Computed values

With PBEsol, we obtain for L12 ScAl3 [Pm-3m] an a of 4.068 Å, a theoretical density of 3.105 g cm⁻³, an average distance from each atom to its closest neighbor of 2.877 Å and an average nearest-neighbor distance around Sc (CN = 12) of 2.877 Å. When it is measured, a = 4.104 Å (cubic) and the density is 3.032 g/cm³ (X-ray density).

Calculations on tetragonal B₂NP [P4̄m2, tetragonal] (-0.5% (001) biaxial strain) with r2SCAN yield an a of 2.889 Å, a unit-cell parameter c of 8.183 Å, a theoretical density of 3.237 g cm⁻³, an average distance from each atom to its closest neighbor of 1.746 Å, a shortest B–neighbor distance in the first coordination shell of 1.671 Å and a longest B bond length in the first coordination shell of 1.884 Å.

With r2SCAN, we obtain for cubic LaB₆ [Pm3̄m, cubic] an a of 4.153 Å, a theoretical density of 4.725 g cm⁻³ and an average distance from each atom to its closest neighbor of 1.860 Å. As measured, LaB6 (Pm-3m) has a = 4.154 Å (cubic hexaboride, 200 K, neutron powder diffraction) and a density of 4.76 g/cm³ (cubic, 298 K).

With PBEsol, we obtain for MgO [Fm-3m] an a of 4.215 Å, a theoretical density of 3.576 g cm⁻³, an average distance from each atom to its closest neighbor of 2.107 Å and an average nearest-neighbor distance around Mg (CN = 6) of 2.107 Å. When it is measured, a = 4.21 Å (NaCl type, 273 K, regression of lattice parameter data, value at 0 C) and the density is 3.58 g/cm³ (periclase, 298 K).

Calculations on AlB2-type YB₂ [P6/mmm, hexagonal] with PBEsol yield an a of 3.274 Å, a unit-cell parameter c of 3.823 Å, a theoretical density of 5.172 g cm⁻³, an average distance from each atom to its closest neighbor of 2.156 Å, a shortest Y–neighbor distance in the first coordination shell of 2.688 Å and a longest Y bond length in the first coordination shell of 2.688 Å. Experimentally, it has a = 3.304, c = 3.846 Å (AlB2 type) and a density of 5.05 g/cm³ (AlB2 type, calculated from lattice parameters).

With PBEsol, we obtain for HfRuNiSi2 [I-4m2] an a of 3.784 Å, a unit-cell parameter c of 9.852 Å, a theoretical density of 9.285 g cm⁻³ and an average distance from each atom to its closest neighbor of 2.422 Å.

With PBEsol, we obtain for tetragonal HfSiC₂ [P4̄m2, tetragonal] an a of 3.285 Å, a unit-cell parameter c of 4.793 Å, a theoretical density of 7.405 g cm⁻³, an average distance from each atom to its closest neighbor of 1.989 Å, a shortest C–neighbor distance in the first coordination shell of 1.941 Å and a longest C bond length in the first coordination shell of 2.133 Å.

With PBEsol, we obtain for CdGeO₃ ilmenite an a of 5.132 Å, a unit-cell parameter c of 15.00 Å, a theoretical density of 6.784 g cm⁻³, an average distance from each atom to its closest neighbor of 1.957 Å and an average nearest-neighbor distance around Cd (CN = 6) of 2.334 Å. Experiment gives it a = 5.099, c = 14.932 Å (structure refinement). Experiment gives CdGeO3 (diopside type, C2/c) a density of 5.7 g/cm³ (direct density measurement).

Calculations on rocksalt ZrN (at 5 gigapascals) with PBEsol yield an a of 4.527 Å, a theoretical density of 7.532 g cm⁻³, an average distance from each atom to its closest neighbor of 2.264 Å, a shortest Zr–neighbor distance in the first coordination shell of 2.264 Å, a longest Zr bond length in the first coordination shell of 2.264 Å and a volume strain εV of -1.773 %. As measured, ZrN (NaCl type, Fm-3m) at ambient pressure has a = 4.56 Å. As measured, ZrN (cubic, Fm-3m) at ambient pressure has a density of 7.3 g/cm³ (293 K).

Calculations on hexagonal MoP (at 2 gigapascals) with PBEsol yield an a of 3.196 Å, a unit-cell parameter c of 3.168 Å, a theoretical density of 7.522 g cm⁻³, an average distance from each atom to its closest neighbor of 2.432 Å, a shortest Mo–neighbor distance in the first coordination shell of 2.432 Å and a longest Mo bond length in the first coordination shell of 2.432 Å. When MoP (P-6m2) at ambient pressure is measured, the density is 7.2 g/cm³ (X-ray). When MoP (WC type, hexagonal, P-6m2) at ambient pressure is measured, a = 3.23, c = 3.207 Å.

Calculations on gamma-AlTi [P4/mmm, tetragonal] (ε_[110] = -2.4%, uniaxial) with PBEsol yield an a of 2.776 Å, a unit-cell parameter c of 4.071 Å, a theoretical density of 3.964 g cm⁻³, an average distance from each atom to its closest neighbor of 2.776 Å, a shortest Ti–neighbor distance in the first coordination shell of 2.776 Å and a longest Ti bond length in the first coordination shell of 2.850 Å. In the lab, AlTi (tetragonal P4/mmm) shows a = 2.826, c = 4.074 Å (phase in multiphase Dy-doped Ti-Al alloy, XRD Rietveld refinement). In the lab, unstrained AlTi (γ, P4/mmm) shows a density of 3.83 g/cm³.

With PBEsol, we obtain for rock-salt CaO [Fm-3m] an a of 4.768 Å, a theoretical density of 3.436 g cm⁻³, an average distance from each atom to its closest neighbor of 2.384 Å, a shortest O–neighbor distance in the first coordination shell of 2.384 Å and a longest O bond length in the first coordination shell of 2.384 Å. Experiment gives it a = 4.8 Å (sodium chloride structure, 298 K) and a density of 3.4 g/cm³ (298 K).

With PBEsol, we obtain for NaCl-type BaS an a of 6.352 Å, a theoretical density of 4.389 g cm⁻³ and an average distance from each atom to its closest neighbor of 3.176 Å. Experimentally, it has a = 6.37 Å (face-centered cubic) and a density of 4.3 g/cm³ (cubic, 293 K).

With PBEsol, we obtain for half-Heusler MgPdSb [F-43m] an a of 6.267 Å, a theoretical density of 6.814 g cm⁻³ and an average distance from each atom to its closest neighbor of 2.714 Å. Experiment gives MgPdSb (F-43m) a = 6.283 Å (filled zincblende type).

With PBEsol, we obtain for D022 Al₃Nb (at 15 gigapascals) an a of 3.710 Å, a unit-cell parameter c of 8.290 Å, a theoretical density of 5.060 g cm⁻³, an average distance from each atom to its closest neighbor of 2.623 Å, a shortest Al–neighbor distance in the first coordination shell of 2.623 Å and a longest Al bond length in the first coordination shell of 2.781 Å. Experiment gives Al3Nb (I4/mmm) at ambient pressure a = 3.841, c = 8.641 Å. Experiment gives Al3Nb (tetragonal, I4/mmm) at ambient pressure a density of 4.46 g/cm³ (theoretical density).

Calculations on SnSi3 [Fmm2] (+0.5% biaxial strain in the (001) plane) with r2SCAN yield an a of 4.044 Å, a lattice parameter b of 9.688 Å, a unit-cell parameter c of 10.14 Å, a theoretical density of 3.393 g cm⁻³, an average distance from each atom to its closest neighbor of 2.422 Å and a shortest Si–neighbor distance in the first coordination shell of 2.377 Å.